Simulation summary

Crystal  Symmetry  Case  Method  Remark  Result  experiment
Ga3AlP4  R3m  +2.25% shear strain between [1-100] and [11-20]  DFT-PBEsol  -  mean distance to the nearest neighbour 2.349 Å; shortest distance from P to its first shell of neighbours 2.347 Å; longest distance from P to its first shell of neighbours 2.368 Å  -
ZrTi$_{5}$N$_{6}$  C2/m  -  PET-OMat-S (machine-learned potential)  -  lowest optical phonon at the zone centre (negative if imaginary) 147.8 cm⁻¹  -
FeAlF5  Immm  -  DFT-PBEsol  -  largest spin moment on one atom 3.563 μB  -
WTaAl$_{4}$  Imma  -  MACE-MPA-0 (machine-learned potential)  -  lowest optical phonon at the zone centre (negative if imaginary) 61.23 cm⁻¹  -
Sc$_{4}$GeO$_{8}$  C2/m  -  DFT-PBEsol  doubtful  hole mass (harmonic mean over directions) 6.364 m_e  -
Tb$_{2}$V$_{5}$Co$_{6}$Ni$_{6}$  R-3m  -  DFT-PBE  -  volume 13.2 Å³ per atom  -
FeNiSbBr  P3m1  -  DFT-PBEsol  -  formation energy 0.12 eV per atom  -
WAl$_{2}$B$_{2}$  Imm2  -  MACE-MPA-0 (machine-learned potential)  without LO-TO splitting  highest zone-center phonon frequency 707 cm⁻¹  -
coesite (silica)  C2/c  under biaxial strain of +0.75% in the (001) plane  PET-OMat-S (machine-learned potential)  -  volume 12.0 Å³ per atom  unstrained SiO2 (C2/c): volume = 12.71 Å³/atom (diffraction)
InGaAlP3  Pmm2  -  SCAN  -  hole mass (harmonic mean over directions) 0.271 m_e  -
ScSnSe$_{2}$I  I-4m2  +1% uniaxial deformation along [001]  DFT-PBE  -  lowest optical phonon at the zone centre (negative if imaginary) 23.33 cm⁻¹  -
RuAl$_{2}$  I4/mmm  under biaxial strain of +0.5% in the (001) plane  MACE-MPA-0 (machine-learned potential)  -  energy relative to the unstrained cell 0.679 meV/atom; mean in-plane stress, positive in tension 1.560 GPa  -